## Mn$_3$Si$_4$ in I4/mmm
HSE06 results
density of states N(E) averaged over approximately E$_F$ ± 0.2 eV: 0.359 states/eV per atom

## Bi$_3$Ca$_2$ in Immm
r2SCAN results
bulk modulus B$_0$: 41 GPa

## PtS$_6$SnTi in R3, +2.4% biaxial (0001) strain at constant perpendicular cell length
rVV10 results
remark: doubtful: the cells may differ in a second way, such as a distortion that only some of them made, so their differences needn't come from the stated change
elastic strain energy: 10.91 meV/atom

## BaF$_6$Zr in Fm$\bar{3}$m
r2SCAN results
remark: doubtful: two programs disagree under PBEsol
effective mass of electrons: 3.05 m_0

## Sc6PtAl2 in P-62m
r2SCAN results
density of states N(E) averaged over approximately E$_F$ ± 0.2 eV: 1.266 states/eV per atom

## Ni8Al3C in P422
PET-OMat-S (machine-learned potential) results
remark: without LO-TO splitting
highest phonon wavenumber at q = 0 (without LO–TO splitting): 533 cm^-1

## KRhSe2 in P-3m1
HSEsol results
calculated minimum direct band gap: 2.043 eV

## AuGa in Pnma
HSE06 results
remark: doubtful: it relaxed to a cell whose proportions differ from the given one's by over 8%
cell volume per atom: 17.7 A^3/atom
experiment: volume = 17.14 Å³/atom (diffraction)

## 2H-TaS2 in P63/mmc, -1.5% uniaxial strain along [11-20]
rVV10 results
density of states N(E) averaged over approximately E$_F$ ± 0.2 eV: 0.809 states/eV per atom
elastic strain energy: 2.312 meV/atom
applied uniaxial stress (σ > 0 for tension): -2.598 GPa

## Al$_2$Hf$_6$Pt in P$\bar{6}$2m, pressure: 8 GPa
PBEsol results
cell volume per atom: 18.6 A^3/atom

## CaF$_6$KSc in P$\bar{6}$
PBEsol results
elastic Debye temperature θ$_D$: 467.1 K

## N$_4$Ti$_3$ in C2/m
PBEsol results
remark: doubtful: the gap is so narrow that the bands may be inverted
hole effective mass (harmonic mean over directions): 0.481 m_0

## AuCTi$_2$ in R$\bar{3}$m
r2SCAN results
basal-plane resistivity due to electron-phonon scattering at 300 K: 30.03 μΩ-cm
c-axis electron-phonon resistivity at 300 K: 67.55 μΩ-cm
electron-phonon interaction constant lambda: 0.452
mean free path of electrons at 300 K: 4.084 nm

## Cu$_4$GeS$_8$SiZn$_2$ in Pm
BEEF-vdW results
remark: doubtful: it includes the strain energy of another functional's geometry
formation energy per atom: -0.55 eV/atom

## GaInSb$_2$ in Pmm2
PBEsol+D3(BJ) results
remark: doubtful: it includes the strain energy of another functional's geometry
formation energy per atom: 0.01 eV/atom

## HfSe3 in P21/m, -1.5% biaxial strain in the (001) plane
rVV10 results
lowest ω$_{opt}$(Γ) (< 0 if imaginary): 39.70 cm^-1